Simulation summary

r²SCAN+rVV10 run on Zr4NbTe4 (I4/m) finished: formation energy = -0.94 eV per atom
vdW-DF-cx run on In2Sb2Te5 (P-3m1) finished: formation energy = -0.15 eV per atom
r2SCAN run on Ag2Se (Pnma) finished: formation energy = -0.12 eV per atom; vs observed: Ag2Se (α (naumannite), P212121): formation enthalpy = -42.73 kJ/mol (solid-state EMF cell)
r²SCAN+U run on Li5Ni3Mn2O10 (P-1) finished: formation energy = -1.85 eV per atom
r2SCAN run on Mn3CoGe (P213) finished: formation energy = -0.15 eV per atom
r²SCAN+rVV10 run on Ba3Zr2S7 (I4/mmm) finished: formation energy = -2.21 eV per atom
r2SCAN run on AlN finished: formation energy = -1.63 eV per atom; vs observed: formation enthalpy = -318 kJ/mol (298.15 K)
r²SCAN+rVV10 run on KMgPO4·6H2O (P2_1) finished: formation energy = -1.56 eV per atom; vs observed: KMgPH12O10 (Pmn21): formation enthalpy = -3717 kJ/mol (at 298 K)